First-principles data

At the PET-OMat-S (machine-learned potential) level, rhombohedral Al2RhBa (No. 166) shows a bulk modulus of 59 GPa.
At the SevenNet-0 (machine-learned potential) level, BaScB2O6 (R-3) shows a bulk modulus of 69 GPa.
According to GGA-PBEsol, Ti3Ru2PtFe3Al3 (Imm2) has a bulk modulus of 215 GPa.
According to GGA-PBEsol, tetragonal Ga2CuTi2Zr (No. 139) has a bulk modulus of 128 GPa.
At the HSE level, orthorhombic Pb3Si (No. 51) shows a bulk modulus of 36 GPa.
According to PET-OMAD-S (machine-learned potential), tetragonal AlRh2Mo (No. 123) has a bulk modulus of 231 GPa.
At the GGA-PBEsol level, orthorhombic ZnSrBaSb2 (No. 36) shows a bulk modulus of 35 GPa.
In experiments on GaAgO2 (3-layer polytype, R-3m), the bulk modulus is 169 GPa (powder, synchrotron XRD to 9.7 GPa). According to GGA-PBEsol, monoclinic GaAgO2 (No. 12) has a bulk modulus of 156 GPa.
According to r²SCAN, rock salt MgTe has a bulk modulus of 51 GPa.
At the HSE level, Ta3Li2 (I4/mmm) shows a bulk modulus of 63 GPa.
At the PET-MAD-S 1.6 (machine-learned potential) level, tetragonal Ag5MgSr (No. 119) shows a bulk modulus of 60 GPa.
At the HSE level, orthorhombic PbGe5Si2 (No. 25) shows a bulk modulus of 69 GPa.
According to GGA-PBEsol, orthorhombic Ni2Sc2Si (No. 71) has a bulk modulus of 132 GPa.
At the HSE level, tetragonal CoTa4Si (No. 97) shows a bulk modulus of 237 GPa.
According to GGA-PBEsol, cubic SnPtTa6 (No. 200) has a bulk modulus of 216 GPa.
According to GGA-PBEsol, cubic Ga2PdRu (No. 225) has a bulk modulus of 196 GPa.
According to MACE-MPA-0 (machine-learned potential), TiAu4Al (Cmmm) has a bulk modulus of 162 GPa.
At the HISS level, tetragonal Pt2HfSr (No. 123) shows a bulk modulus of 98 GPa.
According to vdW-DF3-opt1, CsMg4PAs2 (P4/mmm) has a bulk modulus of 32 GPa.
At the GGA-PBEsol level, Sc5Au (C2/m) shows a bulk modulus of 64 GPa.
According to AM05, cubic TcRbF6 (No. 225) has a bulk modulus of 11 GPa.
At the PET-OMat-S (machine-learned potential) level, monoclinic ZnGePSb (No. 9) shows a bulk modulus of 56 GPa.
According to HSE, rhombohedral Pd3CdMgSi (No. 160) has a bulk modulus of 130 GPa.
At the MACE-MPA-0 (machine-learned potential) level, cubic PdTa3 (No. 223) shows a bulk modulus of 213 GPa.